First-principles data

| formula | space group | system | lab value | theory | remark | result |
|---|---|---|---|---|---|---|
| Y3PdNiCuAl3 | #174 | - | - | MS0 | - | density of states within about 0.2 eV of the Fermi energy 0.718 states/eV per atom |
| TiO2(H) | - | - | TiO2 (P42/mnm): volume = 10.41 Å³/atom (diffraction) | rigid-ion Morse (force field) | - | mean atomic volume 13.0 Å^3/atom |
| BaHBrCl | Pm | at 1 GPa | - | HSE06 hybrid DFT | without LO-TO splitting | highest optical phonon frequency at Γ 4387 cm⁻¹ |
| RbBeAs | P-6m2 | - | - | HSE06 hybrid DFT | - | mean atomic volume 24.4 Å^3/atom |
| Mg3Hf2ZrO9 | #65 | - | - | HISS+SOC | - | theoretical energy band gap 3.27 eV |
| BaCuZnIn | #160 | on the lattice of BaPtZnIn | - | r2SCAN+rVV10 | - | density of states within about 0.2 eV of the Fermi energy 0.670 states/eV per atom; ⟨v_F⟩ 4.200 10⁵ m/s |
| Cu3TaS3Te | R3m | +2.25% shear strain between [0001] and [1-100] | - | r2SCAN meta-GGA | without LO-TO splitting | highest optical phonon frequency at Γ 417 cm⁻¹ |
| ZrIrPtNi | #47 | - | - | MACE-MPA-0 (machine-learned potential) | - | bulk modulus B 225 GPa |
| CuI | #216 | on the lattice of CuAt | - | HSE06 hybrid DFT | - | average nearest-neighbour interatomic distance 2.731 Å; average I-site bond length (4 nearest neighbors) 2.731 Å |
| MgAl4As4Se | #160 | on the lattice of CdAl4As4Se | - | r2SCAN meta-GGA | - | static dielectric constant 9.8 |
| TaNb2Au6Pb3 | #65 | - | - | r2SCAN meta-GGA | - | mean atomic volume 20.4 Å^3/atom |
| Ga3AlAs2Sb2 | #25 | - | - | evGW@r2SCAN | - | theoretical energy band gap 0.94 eV |